Computed values

formula; symmetry; case; method; remark; result; expt.
WSiC2; R3m; -; DFT (PBE); -; "lattice constant a 3.111 Å; unit-cell edge length c 16.86 Å; ρ_calc 8.318 g/cm^3; average nearest-neighbour interatomic distance 1.940 Å; minimum distance between any two atoms 1.880 Å"; -
CSi3; Fmm2; (100) surface, 10.2 Å film; DFT (PBE); -; E_vac − E_VBM 4.95 eV; -
Cd2Zn4S3Se3; Cm; -; DFT (r2SCAN); -; average distance between Se and its 4 nearest neighbours 2.520 Å; -
SnGe3Si8; P1; neutral vacant silicon site (site 5 of 8), 24-atom cell, from the pure elements; DFT (r2SCAN); -; ΔE_f 2.07 eV; -
CoNi; R-3m; -; DFT (PBEsol); -; E_f 0.01 eV per atom; -
C49-TiSi2; -; -; revPBE; -; D(E) averaged from about 0.2 eV below to about 0.2 eV above E_F 0.262 states/eV per atom; -
LaTaO4; C2/c; -; DFT (PBEsol); -; cell volume per atom 13.5 Å^3/atom; LaTaO4 (Cmc21): volume = 13.61 Å³/atom (diffraction)
InPdAu3Sn3; Pm; antimony incorporated on the tin sublattice (next to 3 Au, 2 Pd and 2 Sn), 16.7% Sb; DFT (PBEsol); -; D(E) averaged from about 0.4 eV below to about 0.4 eV above E_F 0.377 states/eV per atom; -
TiTaWMo (010); Cmm2; 6.8 Å film; DFT (LDA); -; WF 5.01 eV; -
IrRhAs2I2; -; 2D slab; DFT (PBEsol); -; "lattice constant a 3.767 Å; average nearest-neighbour interatomic distance 2.537 Å; vertical distance between the top and bottom atoms 2.901 Å; average distance between Rh and its 3 nearest neighbours 2.416 Å; average distance between Ir and its 3 nearest neighbours 2.405 Å"; -
ordered GaAs0.4Sb0.6; R3m; -; DFT (LDA); -; D(E) averaged from about 0.4 eV below to about 0.4 eV above E_F 0.058 states/eV per atom; -
GeSb2Se2Te2; R3m; 2D slab, 1 layer; DFT (LDA); doubtful; CBM depth below vacuum 4.31 eV; -
zinc-blende ZnS; -; -; DFT (PBE); -; "lattice constant a 5.445 Å; ρ_calc 4.009 g/cm^3; average nearest-neighbour interatomic distance 2.358 Å; average distance between S and its 4 nearest neighbours 2.358 Å"; a = 5.41 Å (quoted from Landolt-Börnstein), density = 4 g/cm³ (sphalerite, 298 K)
Ag2PdO2 (010); Immm; 9.1 Å film; DFT (PBEsol); doubtful: it includes the strain energy of another functional's geometry; surface energy σ 1.03 J/m^2; -
PtCoGeSi (110); P4mm; 4.6 Å film; DFT (LDA); -; D(E) averaged from about 0.2 eV below to about 0.2 eV above E_F 0.849 states/eV per atom; -
Mo3ReS7Te; P3m1; neutral rhenium-on-molybdenum antisite defect (site 1 of 3), 36-atom cell; rVV10; -; D(E) averaged from about 0.4 eV below to about 0.4 eV above E_F 0.401 states/eV per atom; -